DFT results

crystal  space group  method  result  experiment
tetragonal Ag4 Pt5 Rh1  P4/mmm  MACE-MPA-0 (machine-learned potential)  lowest optical phonon at the zone centre (negative if imaginary) 27.92 cm⁻¹  -
BiSbTe2O7  C2/c  HSE06  density 6.116 g/cm³; mean distance to the nearest neighbour 1.958 Å; lattice constant a 13.32 Å; lattice constant b 7.902 Å; lattice constant c 8.052 Å; β of the conventional cell 116.5 °  -
cubic Au7 Pb1  Fm-3m  PET-OMat-S (machine-learned potential)  lowest optical phonon at the zone centre (negative if imaginary) 30.50 cm⁻¹  -
C15 TiCo2  Fd-3m  EAM (force field)  volume 13.1 Å³/atom  volume = 12.55 Å³/atom (diffraction)